Computed values

| compound | space group | measured | method | result |
|---|---|---|---|---|
| zinc cobalt oxide ZnCo4O5 | I-4m2 | - | r2SCAN+U | magnetic moment 0.00 μB/atom |
| V3Re5B4 | P1 | - | r²SCAN | density 14.12 g/cm³; energy above competing phases 17 meV/atom; cohesive energy 6.89 eV/atom; states at Fermi level 0.52 per eV per atom |
| tripotassium arsenide (K3As) | P6/mmm | K3As (P63/mmc): volume 36.99 Å³/atom (diffraction) | HSE06 | volume 50.2 Å³/atom |
| vanadium cobalt iridium hydride VCo2IrH | P42/mmc | - | r²SCAN | largest atomic moment 1.26 μB; magnetisation 0.21 T; size of the spin polarisation at Fermi level 90 % |